First-principles data

Within RPBE, NbFeSb (space group F-43m) is found to have a lattice parameter along the a axis of 5.994 Å. Experimentally, NbFeSb (F-43m) has a = 5.949 Å (polycrystal, 95.1% dense, X-ray diffraction).
brucite Mg(OH)2 (space group P-3m1) was studied in revTPSS (remark: without LO-TO splitting), where its highest phonon wavenumber at q = 0 (without LO–TO splitting) equals 3693 cm-1. When it is measured, the highest zone-centre phonon is 3698 cm⁻¹ (brucite, A2u O-H stretch, IR-active).
Within hybrid DFT (HSE06), zincochromite (zinc chromite) (using the r2SCAN+U-optimized structure) (remark: on the structure from r²SCAN+U, of the electrons alone, at long wavelengths) is found to have a RI of 2.09 and a n_max − n_min of 0.000.
half-Heusler CoSbZr (space group #216) was studied in revPBE+D3, where its bulk elastic modulus equals 152 GPa. Experimentally, CoSbZr (F-43m) has a bulk modulus of 135 GPa.
Within HSEsol, α-boron suboxide is found to have a ΔH_f of -0.76 eV atom⁻¹.
Within r²SCAN+D4, rock-salt strontium telluride (space group #225) is found to have a volume per atom of 37.3 Å^3/atom.
Within rVV10, A15 trimolybdenum silicide (space group #223) is found to have a lattice parameter along the a axis of 4.940 Å. As measured, it has a = 4.889 Å (diffraction).
Within DFT (LDA), altaite (lead telluride) is found to have a compressional wave velocity v_p of 3.21 km s⁻¹, a transverse speed of sound of 1.85 km s⁻¹ and a Debye temperature T_D of 181 K. In experiments on PbTe (Fm-3m), the longitudinal speed of sound is 2910 m/s, or 2.91 km/s (rock-salt, ultrasonic), the transverse speed of sound is 1600 m/s, or 1.6 km/s (NaCl type) and the Debye temperature is 125 K (cubic, single crystal).
aluminum bromide (space group #14) was studied in vdW-DF-cx, where its ΔH_f equals -1.07 eV atom⁻¹. Experiment gives it a formation enthalpy of -123.4 kcal/mol (298 K).
Within HISS, lithium metasilicate (space group #36) (based on the r2SCAN crystal structure) is found to have a computed min. direct gap of 8.58 eV.
Within r²SCAN+rVV10, molybdite (molybdenum trioxide) (remark: the highest polar mode's) is found to have a zone-center transverse-optic mode frequency ω_TO of 1050 cm-1.
Within r²SCAN+D4, AlB2-type yttrium diboride is found to have a volume per atom of 12.0 Å^3/atom. When YB2 (P6/mmm) is measured, the volume is 12.12 Å³/atom (diffraction).
Cr2SiO4 (space group Fddd) was studied in optB86b-vdW, where its lattice parameter along the a axis equals 5.728 Å, its b-axis lattice constant equals 9.569 Å and its c-axis lattice parameter equals 11.046 Å. Experiment gives it a = 5.7, b = 9.585, c = 11.165 Å (diffraction, on the paper's own axes).
diiron arsenide (space group #129) was studied in OFR2, where its lattice parameter along the a axis equals 3.751 Å and its c-axis lattice parameter equals 5.573 Å. When it is measured, a = 3.63, c = 5.97 Å (Cu2Sb type).
bismuthinite (bismuth sulfide) (space group #62) was studied in MS2, where its elastic stiffness coefficient c33 equals 62.7 GPa, its elastic stiffness coefficient c44 equals 31.3 GPa and its elastic stiffness coefficient c66 equals 5.6 GPa.
Within r²SCAN-L, C15 Cr2Nb (space group #227) is found to have a volume per atom of 13.9 Å^3/atom. In the lab, it shows a volume of 14.13 Å³/atom (diffraction).
neodymium scandate (space group #62) was studied in revTPSS, where its ΔH_f equals -3.55 eV atom⁻¹.
Within r²SCAN0, Reuss's bound, as under hydrostatic pressure, indium vanadate (space group #63) is found to have a bulk elastic modulus of 89 GPa. Experiment gives it a bulk modulus of 69 GPa (powder, synchrotron X-ray diffraction in a diamond-anvil cell).
Within r²SCAN+rVV10, sodium ditungstate (space group #64) is found to have a lattice parameter along the a axis of 7.198 Å, a b-axis lattice constant of 11.777 Å and a c-axis lattice parameter of 14.581 Å. In the lab, it shows a = 7.216, b = 11.899, c = 14.716 Å (diffraction, on the paper's own axes).
diamond-cubic germanium (space group #227) was studied in RPBE, where its volume per atom equals 24.6 Å^3/atom. In experiments on it, the volume is 22.63 Å³/atom (298 K, diffraction).
Na2In2SiS6 (space group Cc) (on the r2SCAN structure) was studied in G0W0 from HSE06, where its computed energy band gap equals 4.40 eV. Experiment gives it a band gap of 3.27 eV (monoclinic).
Within vdW-DF-cx, orthorhombic SiSe2 (space group Ibam) is found to have a ΔH_f of -0.38 eV atom⁻¹. As measured, it has a formation enthalpy of -180 kJ/mol (298 K, thermochemical tables).
Within r²SCAN+rVV10, ytterbium titanate (space group #227) is found to have a net spin moment of 0.18 Bohr magnetons per atom.
1T-tin diselenide was studied in SCAN, where its ΔH_f equals -0.35 eV atom⁻¹. Experimentally, it has a formation enthalpy of -124.7 kJ/mol (298 K).